DFT results

r2SCAN predicts that polar orthorhombic (Pca21) Hf0.5Zr0.5O2 with Mg on 3.12% of the cation sites and compensating vacancies on 1.56% of the O sites ((001) film, 0% biaxial strain, Zr16Hf15MgO63 SQS cell, homogeneous polarization switching with polar and spacer layers interchanged) (remark: not checked against measurements) has a switching barrier of 50.2 meV per formula unit, an energy of the reversed state relative to the start, with the dopants left in place of 17.1 meV per formula unit and a spontaneous polarization (half the charge switched along c) of 48.4 μC/cm².

r2SCAN on r2SCAN+rVV10 geometries gives an N atom (bonded to 2 C and Si) of intact adsorbed SiH3(NiPr2) on bare Cu(111) (coverage 1.14 per nm²) (remark: at best metastable, as a reacted form is lower) a Bader charge of N (ground state) of -1.51 e, a Bader charge of N (with the core hole, counting its charge) of -1.32 e and an adsorbate's gain of Bader electrons with the core hole (which overstates the charge transfer) of 0.59.

PBE0-D3(BJ)//ωB97X-D3(BJ) predicts that the gas-phase electron–IrCl(CO) collision process yielding the Ir(CO)⁺ fragment ion, a neutral Cl atom and 2 free electrons (remark: not checked against measurements) has a thermochemical threshold energy at 0 K of 12.07 eV.

RPBE//r2SCAN+rVV10 predicts that the etch step (*N)SiF3 + HF(g) + NH3(g) → *NH + NH3(g) + SiF4(g) (HF breaking the last Si-N back bond, with NH3 as the proton's relay; once the site has reacted with 2 HF; the site also has a dative bond) on β-Si3N4(0001) with a NH2 coverage of 6.0 nm⁻² and a NH coverage of 6.0 nm⁻² (A = 1.50 nm² per surface cell) (remark: not checked against measurements; the reference surface relaxed to a lower form) has a co-adsorption energy of both molecules before reaction (negative if bound) of -0.60 eV, a reaction energy (from the separated reactants to the separated products) of -1.05 eV, a reaction energy (from the separated reactants to the adsorbed products, before desorption) of -1.08 eV and a desorption energy of both gaseous products of 0.03 eV.

r2SCAN predicts that oxygen on an arsenic site at an antiphase domain boundary lying on (110) in indium(III) arsenide (space group F-43m, cubic) (with an in-plane translation away from the ideal structure, q = +1) (remark: not checked against measurements; the reference site may not be converged; the charge may not stay on the guest; may be too low, as whole planes slid) has a segregation energy (on the site nearest the fault plane, negative if bound) of 0.140 eV and a segregation energy (on the lowest site near the fault, negative if bound) of -0.265 eV.

rev-vdW-DF2//r2SCAN+rVV10 gives the reaction Hf(NEtMe)4 → C12H31HfN4* + H* (by C-H scission; Hf(NEtMe)4 = tetrakis(ethylmethylamido)hafnium) at a full inhibitor layer of 3-hexyne (bound by hexyne → C6H9* + ½ H2; 3.2 per nm²), less one molecule per cell, on clean (0001) surface of ruthenium (slab cell with a surface area of 1.57 nm²) (remark: not checked against measurements; an unconfirmed saddle) a transition-state energy (relative to the separated reactants) of 0.41 eV, an activation barrier (from the adsorbed state) of 1.04 eV and a shift of the transition-state energy by the inhibitor (inhibited less uninhibited surface, each at its best site) of 3.12 eV.

optB88-vdW//rev-vdW-DF2 predicts that the elementary step Pt(CH3)2* + * → Pt(CH3)* + CH3* on Pt(111) (remark: this method puts whole depositions too far uphill) has a reaction energy (each species adsorbed separately) of -0.01 eV.

transition-state theory on r2SCAN+rVV10 gives the reaction [C5HF6O2]* + MoCl5 → Cl* + [C5HF6O2]MoCl4 at a full inhibitor layer of hexafluoroacetylacetone (enol) (bound by Hhfac + OH* → C5HO2F6* + H2O; 2.7 per nm²), less one molecule per cell, on amorphous Al2O3 with 7.2 OH per nm² (1.11 nm² cell, gas at 10 Pa) (remark: not checked against measurements; from a constrained structure, not a true saddle; one patch of a glass that a learned potential made; the slab has a lower form; the true top may be higher; with estimated vibrations) a log10 of the prefactor of the reaction from the adsorbed state in s⁻¹ (400 °C) of 13.2 and a log10 of the rate constant of the reaction from the adsorbed state in s⁻¹ (400 °C) of 2.0.

PBE0-D3(BJ) gives gaseous SiMe3(dmp) (dmp: 3-dimethylaminopropyl) a dipole moment of 0.46 D, a HOMO energy of -6.15 eV, a theoretical HOMO-LUMO gap of 5.90 eV, a zero-point energy of 731.0 kJ/mol, a standard entropy at 298 K of 511 J/(mol K) and a harmonic wavenumber of the strongest infrared band of 2931 cm-1.

LAK on r2SCAN geometries predicts that an O atom (bonded to 2 In and 1 Zn; 3.31 Å from the defect) at an O vacancy (charge 0; the missing O was bonded to 2 In and 1 Ga; nearest metals In at 1.4 Å, Ga at 1.7 Å, In at 2.2 Å, Ga at 3.7 Å and Ga at 3.7 Å) in amorphous InGaZnO4 (remark: such values missed their lab check; a learned potential made the glass) has a quadrupole coupling C_Q of ¹⁷O of 4.55 MHz.

scalar-relativistic r2SCAN predicts that the H–P pair (neutral atoms, isolated) (most stable electronic state found within the spin-unrestricted approach) has a net number of unpaired spins (1.2 Å apart) of 2.

B2GP-PLYP-D3(BJ)//ωB97X-D3(BJ) gives the reaction IrH(CO)(g) + e⁻ → IrH(g) + CO⁺(g) + 2e⁻ (remark: not checked against measurements; includes a large, rough spin-orbit shift) a thermochemical threshold energy at 0 K of 16.70 eV.

r2SCAN predicts that an O atom (bonded to 1 In, 1 Ga and 2 Zn at 1.96 to 2.17 Å) in amorphous In-Ga-Zn-O (In:Ga:Zn = 1:2:1) (non-defective cell, melt-quench realization 2) (remark: such values missed their lab check; a learned potential made the glass) has a quadrupole coupling C_Q of ¹⁷O of 3.67 MHz and a field-gradient asymmetry η of 0.18.

HSE06 at r2SCAN's lattice gives a C interstitial defect (C(i)) in zinc blende GeSi (an ordered alloy, charge +1, C2v symmetry, local vibrational mode: the highest of 4) a harmonic wavenumber (64-site cell, one k-point) of 895 cm-1.

r2SCAN gives a freestanding 0.77-nm-thick (100)-oriented thin film of iridium (space group Fm-3m, cubic) (thickness: 4 atomic layers, top-side adsorbate: ordered F at 6.7 atoms/nm², temperature: 300 K, transport direction: [001]) (remark: not checked against measurements) a ballistic conductance per width of 15.3 G₀/nm, a ballistic conductance per cross-sectional area of 1.54 ×10¹⁵ S/m², a ratio to the bulk's ballistic conductance per area of 0.763, a ratio to the bulk's conductivity (at the same constant relaxation time) of 0.426 and a ratio to the clean film's ballistic conductance (along the same crystal direction) of 0.690.

HSE06 gives a Ni interstitial defect paired with substitutional S (Ni(i)–S(Si)) in elemental silicon (total spin moment of 1 μB in the +1 charge state and 0 μB in the 0 charge state, with a metastable structure in the +1 charge state) (remark: it has rearranged away from the named sites; such values missed their lab check) a relaxation energy (charge +1, from the geometry of charge 0) of 0.20 eV, a Huang Rhys factor (charge +1, from the geometry of charge 0) of 15, an effective phonon energy (charge +1, along the +1/0 configuration coordinate) of 14 meV, a relaxation energy (charge 0, from the geometry of charge +1) of 0.22 eV, a Huang Rhys factor (charge 0, from the geometry of charge +1) of 13 and an effective phonon energy (charge 0, along the +1/0 configuration coordinate) of 17 meV.

r2SCAN predicts that B2Co2Y (space group I4/mmm, tetragonal) has a lattice constant a of 3.5314 Å and a lattice constant c of 9.4233 Å. As measured, B2Co2Y (I4/mmm) has a = 3.561, c = 9.358 Å (powder, X-ray diffraction).

PBEsol predicts that polar orthorhombic (Pca21) ZrO2 with Ti on 6.25% of the cation sites ((001) film at -3% biaxial strain, one quasi-random Zr30Ti2O64 cell, lowest unconstrained path found for polarization reversal in 32 formula units) (remark: not checked against measurements; the path passes a structure below both polar states) has a switching barrier of 21.9 meV per formula unit.

r2SCAN+rVV10 gives MoO2Cl2 adsorbed on a full inhibitor layer of aniline (bound by aniline + OH* → C6H6N* + H2O; 2.3 per nm²) on hydroxylated (-111) surface of monoclinic ZrO2, with 4.5 bridging OH groups per nm² (slab cell with a surface area of 1.33 nm²) a shortest distance from the molecule's Mo to an inhibitor's N of 2.27 Å, a shortest distance from the molecule's O to the surface's Zr of 2.33 Å, a shortest distance from the molecule's Mo to the surface's O of 2.07 Å, a height of the precursor's Mo above the undisturbed layer's top heavy atom of -1.7 Å and a net Bader charge of the adsorbed molecule of -0.40 e.

ωB97M-V//ωB97X-D3(BJ) predicts that gaseous Ta(NEtMe)3 (name: tris(ethylmethylamido)tantalum) has a Ta 5d share of the orbital emptied by vertical ionization of 65 %, a Ta 6s share of the orbital emptied by vertical ionization of 31 % and a root-mean-square radius of the orbital emptied by vertical ionization of 1.7 Å.

transition-state theory on rev-vdW-DF2//r2SCAN+rVV10 predicts that the reaction [C6H5N]H* + MoCl5 → [C6H5N]MoCl4* + HCl at a full inhibitor layer of aniline (bound by aniline + OH* → C6H6N* + H2O; 3.6 per nm²) on wurtzite CoO(0001) with 5.7 bridging OH per nm² (a model of native cobalt oxide) (lateral cell area 1.40 nm², under 10 Pa of gas) (remark: not checked against measurements; from a constrained structure, not a true saddle; its electronic state is in doubt; the adsorbed precursor is ionized, so this holds only at about one per cell; this method nearly closes the oxide's gap; with estimated vibrations) has a log10 of the rate constant of the reaction from the adsorbed state in s⁻¹ (400 °C) of 7.0.

DD-PBE0 on r2SCAN geometries gives interstitial Zn in amorphous AlN (mean over the most stable site of each cell) (remark: not checked against measurements; a learned potential made the glass) a transition level above valence band (+2/0) of 2.22 eV.

harmonic transition-state theory on r2SCAN+rVV10//rev-vdW-DF2 predicts that the reaction MeCpH* → (MeCp)* + H* on Rh(111) (MeCpH: 1-methylcyclopentadiene) (remark: the same calculation in rev-vdW-DF2 missed its lab check on barriers; the slab's lower magnetic state isn't used) has a log10 of the forward rate constant in s⁻¹ (200 °C) of 11.1, a log10 of the forward rate constant in s⁻¹ (300 °C) of 11.5, a log10 of the forward rate constant in s⁻¹ (400 °C) of 11.7, a log10 of the backward rate constant in s⁻¹ (300 °C, per site at unit coverages) of 4.7 and a log10 of the reaction probability per collision from the gas (300 °C) of 0.0.

PBEsol + Landauer transport gives N at the Σ3 [1-10] symmetric tilt grain boundary with (111) boundary plane in bcc Mo (interstitial site, solute coverage 5.82 atoms/nm²) (remark: the same calculation in r2SCAN missed its lab check on pure metals' clean boundaries) a specific resistance added to the clean boundary's of 0.274 fΩ m², a specific resistance of 1.04 fΩ m², a mean electron reflection probability of 56.6 % and a Landauer conductance per area of 0.5424 ×10¹⁵ S/m².